Computed values

PdSnSe2, (11-20) film, about 8 Å thick (on the ordered crystal's own axes), with Pb for the outermost Sn
functional: DFT (PBEsol)
mean distance to the nearest neighbour: 2.590 Å
height between the outermost atoms: 6.075 Å
distance from a replaced site to the nearest atom of the rest of the film: 2.897 Å

TaMn2S6, As substituting for S (next to 2 Mn and 1 Ta) in a sheet, 1 in 18
functional: DFT (PBEsol)
remark: doubtful: the result may have an error that comes from the set-up or the analysis
work function: 5.5 eV

CoPSe(001) surface in #198, film 5.5 angstroms in thickness
functional: DFT-LDA
remark: doubtful: it includes the strain energy of another functional's geometry
surface energy: 0.7 J/m²

RhCo5Pt2 in I4/mmm, neutral Pt vacancy, 32-atom cell
functional: DFT (PBEsol)
mean outward shift of the defect site's first shell of neighbours: -0.069 Å
largest shift of a host atom: 0.080 Å

Pt4SeS7 in Pm
functional: HSE06+D3
density: 7.709 g/cm³
mean distance to the nearest neighbour: 2.378 Å
lattice constant a: 6.138 Å
lattice constant b: 3.543 Å
lattice constant c: 10.93 Å
β of the conventional cell: 100.8 °

Sc3GaCN in #164, point defect Ge_Ga, 1 out of 6
functional: r2SCAN+D3(BJ)
substitution energy: -0.6 eV

ordered Ga0.75Al0.25N in #42, point defect Sn_Al, 1 out of 4
functional: PET-MAD-S 1.6 (machine-learned potential)
substitution energy: 3.6 eV

AgCuAl2Te4 in I-42m
functional: r2SCAN meta-GGA
bulk modulus: 53 GPa

γ-H4NBr
functional: HSE06+D3
elastic constant C44: 8.30 GPa
Poisson's ratio (Hill average): 0.238

Cu3PSe4 in #31, point defect Hf_Cu (site 1 of 2), 1 out of 12
functional: DFT-LDA
computed widest gap near the Fermi level: 0.269 eV
computed gap between filled and empty levels: 0.000 eV
experiment: undoped Cu3PSe4 (Pmn21): band gap = 1.35 eV (optical band gap)

BaCuSeF(100) surface in #129, film 6.2 angstroms in thickness
functional: vdW-DF2
computed band gap: 0.9 eV
experiment: BaCuSeF (P4/nmm): band gap = 3.0 eV (298 K, bulk sample, undoped)

Fr2MnCl4 in I4/mmm, Te substituting for Cl (next to 1 Mn), 1 in 16
functional: HSE06 hybrid DFT
lattice constant a: 5.268 Å
lattice constant c: 17.59 Å
mean distance from the doped site to its nearest neighbour: 2.806 Å
change in volume per atom: 3.280 %

CoCu2(110) surface in #10, film 8.5 angstroms in thickness
functional: DFT-LDA
density of states within about 0.2 eV of the Fermi level: 1.095 states/eV per atom
spin polarisation near the Fermi level: -72.88 %
largest spin moment on one atom: 1.690 μB

scheelite-type SrMoO4 in I41/a, Cd substituting for Mo, 1 in 4
functional: r2SCAN meta-GGA
computed widest gap near the Fermi level: 2.068 eV
computed gap between filled and empty levels: 1.530 eV

Li2HfZr3N6 in #8
functional: HSE06 hybrid DFT
remark: doubtful: it includes the strain energy of another functional's geometry
energy of mixing from LiHf2N3 and LiZr2N3 in the P-3m1 structure: 0.972 meV/atom

Ni3Zn4 in #176, point defect V_Ni⁰, Ni-rich limit, 28-atom supercell
functional: BEEF-vdW
remark: doubtful: it includes the strain energy of another functional's geometry
defect formation energy: 0.8 eV

YAl3C3 in #194, point defect Sn_Al (3-fold site), 1 out of 18
functional: HSE06 hybrid DFT
computed widest gap near the Fermi level: 0.533 eV
computed gap between filled and empty levels: 0.000 eV

Mg2Hf2Pt3 in R3m, neutral Pt vacancy (site 1 of 3), 28-atom cell
functional: DFT (PBEsol)
density of states within about 0.4 eV of the Fermi level: 0.466 states/eV per atom

Cs2RbNa15As6 in #157
functional: r2SCAN meta-GGA
density: 2.655 g/cm³
mean distance to the nearest neighbour: 3.022 Å
lattice constant a: 8.754 Å
lattice constant c: 10.80 Å
mean distance from Rb to its 11 nearest neighbours: 3.789 Å
mean distance from Cs to its 11 nearest neighbours: 3.824 Å

CaScB4(11-20) surface in #191, film 9.5 angstroms in thickness
functional: SCAN+rVV10
remark: doubtful: it includes the strain energy of another functional's geometry
surface energy: 2.2 J/m²

wurtsalt ZnZrN2 in P3m1, Ge substituting for N (6-fold site), 1 in 18
functional: HSE06 hybrid DFT
computed widest gap near the Fermi level: 0.935 eV
computed gap between filled and empty levels: 0.935 eV
net spin moment of the cell: 1 μB
largest spin moment on one atom: 0.266 μB

ordered Ta0.375Nb0.625P in #1, point defect V_Nb⁰ (site 1 of 3), pure-element reservoirs, 32-atom supercell
functional: HSE06 hybrid DFT
remark: doubtful: it includes the strain energy of another functional's geometry
defect formation energy: 5.4 eV

KNaLaNbO5(100) surface in #129, film 11.5 angstroms in thickness
functional: HSE06 hybrid DFT
ionization potential: 5.0 eV

Y3BiO6 in #148
functional: AK13
computed widest gap near the Fermi level: 3.751 eV
computed gap between filled and empty levels: 3.751 eV

Cd3Hg3SeTe5 in #156, point defect V_Cd⁰ (site 2 of 3), pure-element reservoirs, 36-atom supercell
functional: MACE-MPA-0 (machine-learned potential)
defect formation energy: 1.9 eV

Pd3Se4 in C2/m, (110) surface, 10.9 Å film
functional: DFT (PBEsol)
density of states within about 0.2 eV of the Fermi level: 0.472 states/eV per atom

TiIrGe in #62, point defect V_Ir⁰, pure-element reservoirs, 24-atom supercell
functional: DFT (PBEsol)
defect formation energy: 1.6 eV

V2CS(11-20) surface in #166, film 6.1 angstroms in thickness
functional: DFT (PBEsol)
mean distance to the nearest neighbour: 2.091 Å
distance between the film's outermost nuclei: 5.018 Å
shortest distance between two atoms: 1.966 Å

PtIn5(100) surface in #11, film 4.2 angstroms in thickness
functional: r2SCAN meta-GGA
work function: 3.8 eV

MgCu5O8 in I-4m2, Ag substituting for Cu (4-fold site), 1 in 10
functional: DFT (PBEsol)
remark: not the ground state
density of states within about 0.4 eV of the Fermi level: 0.673 states/eV per atom
spin polarisation near the Fermi level: 28.45 %
net spin moment of the cell: 11.87 μB
largest spin moment on one atom: 0.701 μB

ReCr2O6(100) surface in #136, film 6.7 angstroms in thickness
functional: DFT (PBEsol)
largest spin moment on one atom: 2.333 μB

CaRhCoP2 in #119, point defect Rh_Co⁰, 25-atom host supercell
functional: r2SCAN meta-GGA
mean outward shift of the defect site's first shell of neighbours: 0.093 Å
largest shift of a host atom: 0.095 Å